{"compound": "B2O3", "space_group": "P63/m, hexagonal", "method": "r2SCAN", "bulk modulus [GPa]": 31, "measured": "B2O3 (Cmc21): bulk modulus 169 GPa (powder, synchrotron X-ray diffraction in a diamond anvil cell)"}
{"compound": "K3Ca12Bi4Se3Br9", "space_group": "R32, rhombohedral", "system": "Na incorporated on the Ca sublattice", "method": "the study of a defect (r2SCAN, along one configuration coordinate)", "defect's Huang-Rhys factor": 18.6, "room-temperature width of the acceptor's emission band [eV]": 0.37}
{"compound": "Zr5In7Ga5Sn3", "space_group": "I4/m, tetragonal", "system": "(101)-oriented surface", "method": "r2SCAN", "surface energy [J/m2]": 0.78}
{"compound": "CsZr4Te2", "space_group": "Cmcm, orthorhombic", "method": "rev-vdW-DF2", "magnetic moment [μB/atom]": 0.00}
{"compound": "Al3AsSe6", "space_group": "P31m, trigonal", "method": "r2SCAN+rVV10", "formation energy [eV/atom]": -0.74}
{"compound": "TbYF6", "space_group": "P321", "method": "r2SCAN", "formation energy [eV/atom]": -4.48}
{"compound": "Li16Ni4CrO4(PO4)7", "space_group": "P1, triclinic", "method": "r2SCAN+U", "density [g/cm³]": 2.89, "energy above competing phases [meV/atom]": 52}
{"compound": "ScCo3B2", "space_group": "P6/mmm, hexagonal", "method": "r2SCAN", "formation energy [eV/atom]": -0.46}
{"compound": "C3F4", "space_group": "Pbcn, orthorhombic", "system": "(012)-oriented surface", "method": "r2SCAN+rVV10", "surface energy [J/m2]": 0.17}
{"compound": "RaCaTi2O6", "space_group": "Pm-3m, cubic", "method": "r2SCAN+rVV10", "calculated band gap [eV]": 2.24}
{"compound": "Zr6Ge5", "space_group": "Ibam, orthorhombic", "method": "r2SCAN", "formation energy [eV/atom]": -0.84}
{"compound": "W2MoSe6", "space_group": "P63/mcm, hexagonal", "method": "HSE06", "calculated band gap [eV]": 1.58}